Simulation summary

formula, symmetry, system, method, remark, result, measured
CuMgLa, "P-62m, #189", -, DFT-r2SCAN, -, electrical resistivity of a square nanowire 8 nm wide at 300 K (r2SCAN) 75.1 μΩ-cm, -
TaLaCa₂O₆, "Pc, #7", -, DFT-HSE06, -, formation enthalpy -3.26 eV atom⁻¹, -
kesterite SnBeCu₂Se₄, -, -, DFT-r2SCAN, -, theoretical Eg (direct) 0.48 eV, -
defect chalcopyrite Al₂CdTe₄, -, -, HSEsol, -, mean atomic volume 31.8 Å^3/atom, -
Mo₂Ca₃O₇, "Cc, #9", -, r2SCAN+U, without scattering by spins, "BTE-calculated LTC along the a axis at 300 K using r2SCAN+U 4.29 W m⁻¹ K⁻¹; lattice thermal conductivity along the b axis at 300 K (BTE, r2SCAN+U) 5.03 W m⁻¹ K⁻¹; lattice thermal conductivity along the c axis at 300 K (BTE, r2SCAN+U) 5.58 W m⁻¹ K⁻¹; r2SCAN+U Boltzmann-transport lattice thermal conductivity κl along the highest-κ direction at 300 K 5.58 W m⁻¹ K⁻¹; κl,avg (300 K, isotopically pure, BTE, r²SCAN+U) 5.00 W m⁻¹ K⁻¹", -
TcTl₂Cl₆, "Fm-3m, #225", -, DFT-r2SCAN, -, net magnetization 0.00 μB/atom, -
NbDyRa₂O₆, "Fm-3m, #225", -, "HSE06 with spin-orbit coupling where it matters, over all directions", without spin-orbit coupling, electron effective mass m* 0.71 mₑ, -
MgBi₄Te₇, "P-3m1, #164", -, r2SCAN+rVV10, -, mean atomic volume 33.6 Å^3/atom, -
Ba₂CaB₂O₆, "C2/m, #12", -, DFT-r2SCAN, -, "max. principal κL (300 K, BTE, r2SCAN) 3.31 W m⁻¹ K⁻¹", -
Ta2V3Si, P63/mmc, (11-22) surface, DFT-r2SCAN, -, specific surface energy 2.69 J/m², -
ZnAu₃, "Cmce, #64", -, DFT-r2SCAN, -, mean atomic volume 16.6 Å^3/atom, volume 16.26 Å³/atom (diffraction)
Nb₈RaO₁₄, "Pbam, #55", -, DFT-HSE06, -, theoretical Eg (direct) 0.86 eV, -
Au₃Rb₂, "Immm, #71", -, DFT-r2SCAN, -, "ωp,mid/ωp,max (principal values) 0.94; α_sol (flat surface) 57 %; T_vis (daylight, 10 nm thick film) 42 %; plasmonic quality factor −ε1/ε2 at 633 nm 0.00; reflectivity R(λ = 633 nm) 36 %; reflectance difference between polarizations at 633 nm 36 points", -
ilmenite cadmium metastannate, "R-3, #148", -, DFT-HSE06, -, highest principal lattice thermal conductivity at 300 K from the Peierls–Boltzmann equation with the HSE06 hybrid functional 8.33 W m⁻¹ K⁻¹, -
Sn₂K₂O₃, "I2₁3, #199", -, Boltzmann equation in r2SCAN+rVV10, -, "coherence fraction κC/(κP + κC) at 300 K from r2SCAN BTE calculations 15.11 %; lattice thermal conductivity anisotropy ratio κ_max/κ_min at 300 K (BTE, r2SCAN) 1.00; lowest principal lattice thermal conductivity at 300 K from the phonon Boltzmann equation with r2SCAN force constants 1.51 W m⁻¹ K⁻¹; mean phonon Γ/ω at 300 K (r2SCAN BTE) 4.05 %; κl,avg (300 K, phonon BTE, r2SCAN) 1.51 W m⁻¹ K⁻¹", -
HgMg, "Pm-3m, #221", -, DFT-r2SCAN, -, formation enthalpy -0.23 eV atom⁻¹, "formation enthalpy -56.3 kJ/mol for HgMg (298 K, Knudsen effusion mass spectrometry)"
Ruddlesden–Popper Ti₂Sr₃O₇, -, -, G0W0 from r2SCAN, or more, largest principal electron effective mass (G₀W₀) 50 mₑ, -
AlSrSiN₃, "P2₁, #4", -, phonons at Γ and the response to a field (r2SCAN), -, AMSET input static dielectric constant ε0 11.9; effective polar optical phonon energy ħω_po 64 meV, -
In₃Pd₂, "P-3m1, #164", -, G0W0 from r2SCAN, -, hot-electron lifetime at 2 eV (G0W0) 13.1 fs; mean free path for inelastic scattering of 2 eV electrons at the G0W0 level 11.8 nm; mean free path for inelastic scattering of 5 eV electrons at the G0W0 level 4.0 nm; G0W0 hole lifetime at 2 eV 13.3 fs; hole IMFP at 2 eV (G0W0) 6.6 nm, -
Al₄Fe₅, "I4/mmm, #139", -, "r2SCAN+DMFT at 600 K with a fixed double counting, paramagnetic, with an assumed rate for phonons", -, ρ(T = 600 K) calculated within DMFT 133 μΩ-cm, -
CdMg₂Se₃, "Cc, #9", -, r2SCAN+rVV10, -, "max. principal κL (300 K, BTE, r2SCAN) 5.75 W m⁻¹ K⁻¹", -
Sn₂HgLa, "P4/mmm, #123", -, DFT-r2SCAN, -, K0 59 GPa, -
VWNi6, P4/mmm, -, "r2SCAN, from the Fermi surface", -, ⟨ħω_p⟩ 4.16 eV, -
Al₂GaP₃, "P3m1, #156", -, DFT-HSE06, -, theoretical Eg 2.24 eV, -